Formula & Symmetry & System & Method & Remark & Result & expt. \\
\hline
Ti₆C₂N & P4₂/mnm & neutral V_N center & r²SCAN & - & change in total supercell magnetisation on introducing a vacancy 0.00 μ_B & - \\
CuRh₂Te₄ & Fd3̄m & - & r2SCAN+rVV10 & - & crystallographic density Dx 7.84 g/cm^3; E_compound − E_competing phases 18 meV/atom; cohesive energy (E_coh) 4.08 eV/atom; density of states at the Fermi energy 0.45 per eV per atom & - \\
chalcopyrite-type LiPN₂ & - & (110) face & r2SCAN+rVV10 & - & surface energy per unit area 2.27 J m⁻² & - \\
Ag2InGaTe4 & I-4 & - & HSE06+D3 & - & calculated VBM–CBM gap 1.27 eV & AgGa0.5In0.5Te2 (alloy, I-42d): band gap 1.14 eV (film, optical absorption) \\
C3F4 & Pbcn & (110) surface & r2SCAN+rVV10 & - & surface energy per unit area 0.16 J m⁻² & - \\
CuBi & Pmma & - & optB86b-vdW & - & volume 21.7 Å³ per atom & - \\
ThMg₃₅B₇₂ & Amm2 & - & r²SCAN & - & crystallographic density Dx 2.91 g/cm^3; E_compound − E_competing phases 91 meV/atom; cohesive energy (E_coh) 4.85 eV/atom; density of states at the Fermi energy 0.23 per eV per atom & - \\
KNaMgSnSe4 & P422 & - & r2SCAN+rVV10 & - & volume 25.9 Å³ per atom & - \\
Ag₁₄Te & P4/nmm & - & r2SCAN+rVV10 & - & volume 18.3 Å³ per atom & - \\
CuHgBeAlTe4 & P2221 & - & HSE06 with spin-orbit coupling & - & calculated VBM–CBM gap 1.52 eV & - \\
Ca₆BeZn₁₄Sb₁₄ & P3 & spin-unpolarized & HSEsol & - & crystallographic density Dx 5.50 g/cm^3 & - \\
Ca2ErTaO6 & R3 & - & r²SCAN & 4f moments left out & total magnetic moment per atom 0.00 μB per atom & - \\